{"compound": "trigonal As₃Co₂NaTiW", "space_group": "P3m1", "system": "temperature: 300", "method": "Boltzmann equation in PET-MAD, on a structure that the potential relaxed and DFT didn't", "MLIP-BTE ⟨κ_lat⟩ at room temperature [W/(m·K)]": 6.96, "lattice contribution to the thermal conductivity at room temperature, maximum over all directions (Boltzmann transport, machine-learnt potential) [W/(m·K)]": 9.88, "lattice thermal conductivity along the least conductive direction at room temperature (BTE, machine-learned potential) [W/(m·K)]": 1.13, "max/min LTC anisotropy at room temperature (MLIP-BTE)": 8.76, "average isotopically pure lattice thermal conductivity at room temperature (BTE, machine-learning potential) [W/(m·K)]": 7.00, "average fractional linewidth Γ/ω at room temperature from the phonon BTE with an ML potential [%]": 0.94}
{"compound": "rhombohedral Al₂F₁₂LiNa₅", "space_group": "R3", "method": "r2SCAN, for one domain at 0 K", "abs(d33) [pC/N]": 26.3}
{"compound": "HgGeSe3", "space_group": "C2221", "method": "an optimally tuned hybrid (PBE-based, with a spin-orbit correction)", "calculated smallest vertical gap minus fundamental gap at the optimally tuned hybrid level [eV]": 0.00}
{"compound": "Y5HfN6", "space_group": "C2/m", "method": "DFT-r2SCAN", "shear elastic modulus [GPa]": 140, "elastic modulus (E) [GPa]": 335}
{"compound": "monoclinic AgS₃U", "space_group": "C2/m", "method": "DFT-r2SCAN", "magnetization M [μB/atom]": 0.00}
{"compound": "MnCoZn2", "space_group": "Immm", "method": "DFT-r2SCAN", "volume [A^3/atom]": 12.8}
{"compound": "monoclinic copper titanate (CuTiO₃)", "space_group": "Cc", "method": "r2SCAN+U", "shear elastic modulus [GPa]": 58, "elastic modulus (E) [GPa]": 156}
{"compound": "Al2Si7As2", "space_group": "R3m", "method": "Boltzmann transport with scattering in proportion to the density of states (r2SCAN's bands fitted to HSE06's, with spin-orbit coupling)", "thermopower of the undoped material at room temperature with DOS-proportional scattering [uV/K]": -203, "n-type Seebeck coefficient S (n = 10²⁰ cm⁻³, T = 300 K, scattering rate ∝ DOS) [uV/K]": -121, "p-type Seebeck coefficient S (10²⁰ cm⁻³, 300 K, DOS-proportional scattering) [uV/K]": 101}
{"compound": "MgCo", "space_group": "Fd-3m", "system": "double counting: fixed, bands: r2scan, kelvin: 600", "method": "r2SCAN+DMFT at 600 K with a fixed double counting, paramagnetic, with an assumed rate for phonons", "remark": "with mostly assumed scattering", "electrical resistivity at 600 K from dynamical mean-field theory [μΩ-cm]": 97}
{"compound": "rhombohedral B₆O₁₂Te", "space_group": "R-3", "method": "DFT-r2SCAN", "shear elastic modulus [GPa]": 5, "elastic modulus (E) [GPa]": 14}
{"compound": "ReIr", "space_group": "P-3m1", "system": "no spin", "method": "DFT-r2SCAN", "volume [A^3/atom]": 14.4}
{"compound": "rhombohedral indium monotelluride (InTe)", "space_group": "R3m", "method": "DFT-HSE06", "calculated minimum vertical gap between the valence and conduction bands [eV]": 1.02, "measured": "InTe (I4/mcm): band gap = 0.22 eV (polycrystal, optical absorption)"}
{"compound": "Sr4Ga10Sn13", "space_group": "I-43m", "method": "DFT-PBEsol", "calculated density [g/cm^3]": 5.78, "energy above the convex hull of competing phases [meV/atom]": 90, "DOS at EF [per eV per atom]": 0.47}
{"compound": "monoclinic LuS₂", "space_group": "P2₁/c", "method": "DFT-r2SCAN", "calculated density [g/cm^3]": 6.93, "energy above the convex hull of competing phases [meV/atom]": 80, "cohesive energy (E_coh) [eV atom⁻¹]": 5.27}
{"compound": "cubic F₃KRuSn₃", "space_group": "Pm-3m", "method": "r2SCAN+rVV10", "magnetization M [μB/atom]": 0.00}
{"compound": "L21 Co₂FeGa", "method": "DFT-r2SCAN", "E_form [eV atom⁻¹]": -0.25, "measured": "formation enthalpy = -103 kJ/mol (give or take 0.027, at 298 K, by direct synthesis calorimetry)"}